Simulation summary

B2 common salt (space group Pm3̄m) / DFT-PBE / volume: 21.4 Å³ per atom; vs experiment: NaCl (Fm-3m): volume = 22.43 Å³/atom (diffraction)
Pb₂BiNbO₆ (space group P4/mmm) / DFT-PBEsol / volume: 15.0 Å³ per atom